DFT results

1. ZrVSi in P4/nmm: LDA DOS near EF (about ±0.2 eV) 0.474 states/eV per atom
2. tetragonal BaZnSi3 in I4mm, no. 107: PBEsol softest optical mode frequency at q = 0 (negative if unstable) 114.7 cm⁻¹, phonon-limited in-plane resistivity ρab at 300 K 11.64 uOhm cm, c-axis electron-phonon resistivity at 300 K 85.97 uOhm cm, total EPC strength λ 0.502, conduction-electron mean free path at 300 K 8.733 nm
3. Y2RuNiZn in Imm2, +2% biaxial strain in the (001) plane: r²SCAN DOS near EF (about ±0.2 eV) 0.671 states/eV per atom, total energy per atom referenced to zero strain 6.989 meV atom⁻¹, mean in-plane normal stress in the tension-positive convention 2.757 GPa
4. tetragonal CuAgZnSiS4 in I-4, no. 82: PET-OMAD-S (machine-learned potential) bulk modulus B 80 GPa
5. monoclinic Na2SnZrSe4 in P2/m, no. 10: r²SCAN average distance between Se and its 6 nearest neighbours 2.928 Å
6. rock-salt cadmium sulfide in Fm-3m, no. 225, -0.5% uniaxial strain along [111]: MS-B86bl atomic volume 20.7 Å³ per atom; vs lab value: unstrained CdS (F-43m): volume = 24.81 Å³/atom (diffraction)
7. orthorhombic HfTiPd2W2 in Imm2, no. 44: r²SCAN (remark: without LO-TO splitting) highest Γ-point phonon frequency 292 cm⁻¹
8. orthorhombic Y2InSbO7 in Ama2, no. 40, on the lattice of Y2InBiO7: DD-r²SCANH+SOC calculated band gap 5.22 eV; vs lab value: unstrained Y2InSbO7 (pyrochlore, Fd-3m): optical gap = 2.62 eV